First-principles data

Al2InGaO6 (space group R3) by MACE-MPA-0+D3(BJ) (machine-learned potential) => elastic tensor component C44 93.72 GPa, VRH Poisson's ratio 0.290, v_L (polycrystal) 7.787 km s⁻¹, speed of sound (shear waves, polycrystal) 4.234 km s⁻¹, θ_D^el 655.6 K
SiO2 (space group P6222), +2.4% biaxial strain in the (0001) plane by HSE06@PBE => computed min. direct gap 7.700 eV [measured: unstrained SiO2 (P42/mnm): optical gap = 8.75 eV (single crystal, 290 K, optical absorption threshold)]
Be3ZnO4 (space group Amm2), +0.75% uniaxial strain along [010] by DFT (PBE) (remark: without LO-TO splitting) => highest Γ-point phonon frequency 881 cm^-1
Cd2AsCl (space group P3m1), -3.6% biaxial strain in the (0001) plane by DFT (PBE) => lattice constant a 4.346 Å, c lattice constant 7.309 Å, ρ 4.656 g/cm3, average nearest-neighbour interatomic distance 2.609 Å, min. Cd–1NN distance 2.539 Å, maximum distance from Cd to its first-shell neighbors 2.796 Å
Sr2ZrPbO6 (space group P4/mmm) by MACE-MPA-0 (machine-learned potential) => lowest Γ-point phonon frequency excluding acoustic modes (imaginary reported as negative) -178.7 cm^-1
spinel Y2CdS4 (space group Fd-3m) by r2SCAN meta-GGA => lattice constant a 11.25 Å, ρ 3.905 g/cm3, average nearest-neighbour interatomic distance 2.617 Å, min. Y–1NN distance 2.737 Å, maximum distance from Y to its first-shell neighbors 2.737 Å [measured: a = 11.172 Å (spinel), density = 3.94 g/cm³ (spinel, calculated from X-ray cell)]
BaLaAg10 (space group Pmmm) by DFT (PBEsol) => lattice constant a 4.683 Å, cell length b 6.949 Å, c lattice constant 8.013 Å, ρ 8.629 g/cm3, average nearest-neighbour interatomic distance 2.842 Å
MgCdTe2 (space group R3m), -3% biaxial strain in the (0001) plane, other dimensions held by DFT (PBEsol) => computed min. direct gap 1.432 eV
TiNiTl (space group P-62m) by r2SCAN meta-GGA (remark: doubtful) => atomic volume 16.2 Å^3/atom
TaNbMoSi6 (space group P2), +2% uniaxial strain along [001] by DFT (PBEsol) => atomic volume 14.2 Å^3/atom
SrZn2P2 (space group P-3m1) by PET-MAD-S 1.6 (machine-learned potential) => atomic volume 20.5 Å^3/atom
Ni3Ag3Sn2 (space group R3m) by RPBE => electronic DOS in a window of about ±0.2 eV centered on the Fermi energy 0.548 states/eV per atom
AgP2BiS6, freestanding sheet by DFT (PBE) (remark: doubtful) => valence band maximum below the vacuum level 6.21 eV
GeSiO4 (space group P63), P3 order with 100% unlike pairs by HSE06@PBE => computed band gap E_g 6.11 eV
CoF2 (space group P42/mnm) by DFT (PBEsol) => atomic volume 11.3 Å^3/atom [measured: volume = 11.69 Å³/atom (diffraction)]
Co5Mo3 (space group R32) by AM05 (remark: doubtful) => electronic DOS in a window of about ±0.2 eV centered on the Fermi energy 1.275 states/eV per atom